DFT results

Task: estimate the r²SCAN+U result for TaMn7Na32O32 (P1, #1) (remark: the magnetic order is undecided).
Answer: net moment 0.31 μB per atom

Q: What does DFT (r2SCAN) give for CaNb2O4 (Pbcm)?
A: The density is 5.48 g/cm³ and the cohesive energy is 6.69 eV/atom.

Q: What does DFT (r2SCAN) give for Al3Co3Si4 (Im-3m, #229)?
A: The density is 4.75 g/cm³, the energy above competing phases is 41 meV/atom, the cohesive energy is 4.71 eV/atom and the states at Fermi level is 0.27 per eV per atom.

Task: estimate the DFT (r2SCAN) result for inverse spinel Mg2SnO4 (Imma).
Answer: volume 11.5 Å³ per atom

Task: estimate the a hydrogen-like model (on r²SCAN's band mass) result for the hydrogen interstitial (H_i) in CdHgSeS (R3m, #160) (remark: a hydrogen-like estimate).
Answer: defect's donor level, below the conduction-band bottom 0.00 eV and defect's deepest level, from the nearer band edge 0.00 eV

Q: What does DFT (r2SCAN) give for WIr7N16 (P1, #1)?
A: The volume is 9.3 Å³ per atom.

Task: estimate the DFT (r2SCAN) result for Pd3Sb2S2 (C2/m).
Answer: volume 20.3 Å³ per atom

When GaInZn2O5 (P63/mmc) is measured, the band gap is 3.16 eV (powder, diffuse reflectance).
Q: What does hybrid DFT (HSE06) give for GaInZn2O5 (P63/mmc, #194)?
A: The calculated least direct gap is 3.06 eV and the calculated band gap with spin-orbit coupling is 3.05 eV.

In experiments on CdS (P63mc), the ionisation energy is 7.21 eV and the electron affinity is 4.8 eV (single crystal, photoemission).
Task: estimate the band alignment in G0W0 (on r²SCAN's bands) result for the (10-10) facet of wurtzite cadmium monosulfide (P63mc, #186).
Answer: ionisation energy by G0W0 7.24 eV and electron affinity by G0W0 at the most stable face 4.76 eV

Task: estimate the r²SCAN+rVV10 result for BeSrSbH (P4/nmm, #129).
Answer: shear modulus 27 GPa and Young's modulus 69 GPa

Task: estimate the r²SCAN+rVV10 result for Mn2BaO4 (P21/m, #11).
Answer: largest atomic moment 3.23 μB, magnetisation 0.00 T and lead of parallel spins over the best other order -112 meV per magnetic atom

Q: What does DFT (r2SCAN) give for Ni5B3 (Cmcm, #63)?
A: The volume is 8.7 Å³ per atom.

Task: estimate the r²SCAN+rVV10 result for GaInAg2S4 (I-4, #82).
Answer: density 4.83 g/cm³, energy above competing phases 0 meV/atom and cohesive energy 3.63 eV/atom

Q: What does DFT (r2SCAN) give for the (331) surface of Ru2TiGe (Fm-3m)?
A: The surface energy is 2.74 J/m².

Q: What does hybrid DFT (HSE06) give for AlAsS3 (C2/m, #12)?
A: The calculated band gap is 1.88 eV.

Task: estimate the DFT (r2SCAN) result for CaCo2Si3 (I4/mmm).
Answer: calculated band gap 0.00 eV

Task: estimate the r²SCAN+rVV10 result for Ru2CsS2 (I4/mmm, #139).
Answer: density 6.26 g/cm³, energy above competing phases -1 meV/atom, cohesive energy 4.78 eV/atom and states at Fermi level 0.26 per eV per atom

Q: What does the study of adsorption in HSE06 (starting from r²SCAN's structures) give for the (110) surface of La5Ni2Al3 (Cmcm)?
A: The adsorption energy of H by HSE06 is -0.828 eV, the adsorption energy of CO by HSE06 is -2.98 eV and the adsorption energy of H less that of CO by HSE06 is 2.15 eV.

Task: estimate the DFT (r2SCAN) result for the (010) facet of Sc5SbSe4 (Immm, #71).
Answer: surface energy 0.51 J/m²

Q: What does DFT (r2SCAN) give for Ce2CaB2N4 (Immm, #71)?
A: The calculated band gap is 0.13 eV.

Q: What does hybrid DFT (HSE06) give for Zr2TiSnO8 (P2)?
A: The calculated least direct gap is 4.68 eV and the calculated band gap with spin-orbit coupling is 4.61 eV.

Task: estimate the DFT-PBEsol result for Ru3Si (P4/mmm, #123).
Answer: bulk modulus 308 GPa

Q: What does revTPSS give for Cu8Si (I4/mmm, #139)?
A: The energy of formation is -0.07 eV per atom.

Q: What does r²SCAN+rVV10 give for the (015) facet of Pt4Ba3Sb4 (Immm, #71)?
A: The surface energy is 0.86 J/m².